Computed values

PET-OMat-S (machine-learned potential) run on Sc5In2N7 (space group I4/mmm), -1.5% biaxial strain in the (001) plane finished: volume = 11.8 A^3/atom
PBE run on otavite (CdCO3) (space group R-3c), -1.5% biaxial strain in the (10-10) plane finished: volume = 11.9 A^3/atom [expt.: unstrained CdCO3 (R-3c): volume 11.39 Å³/atom (diffraction)]
optB88-vdW run on body-centered cubic elemental tin finished: volume = 30.0 A^3/atom [expt.: Sn (I41/amd): volume 27.05 Å³/atom (diffraction)]
PBE run on Fe5Co3 (space group Im-3m) finished: volume = 11.6 A^3/atom
GFN1-xTB (tight binding) run on ordered In0.75Al0.25N (space group Pm, monoclinic), -2% uniaxial strain along [100] finished: volume = 15.9 A^3/atom
PBE run on RuMnS4 (space group Cmmm, orthorhombic) (remark: not the ground state) finished: volume = 17.2 A^3/atom
r2SCAN run on Ba2PbSn3O9 (space group P4/mmm, tetragonal), +2% uniaxial strain along [100] finished: volume = 14.1 A^3/atom
PET-MAD-S 1.6 (machine-learned potential) run on HfZr2TiO8 (space group Cmmm, orthorhombic) finished: volume = 12.2 A^3/atom
MACE-MPA-0 (machine-learned potential) run on Ba4PbSn5O15 (space group P4/mmm, tetragonal) finished: volume = 14.5 A^3/atom
PET-MAD-S 1.6 (machine-learned potential) run on CoNiAs2 (space group P-3m1, trigonal) finished: volume = 13.7 A^3/atom
PET-OMAD-S (machine-learned potential) run on Ti2CSi (space group Pmmn, orthorhombic) finished: volume = 12.9 A^3/atom
PET-MAD-S 1.6+D3(BJ) (machine-learned potential) run on In2GaN3 (space group Cm, monoclinic), +2.4% uniaxial strain along [001] finished: volume = 14.1 A^3/atom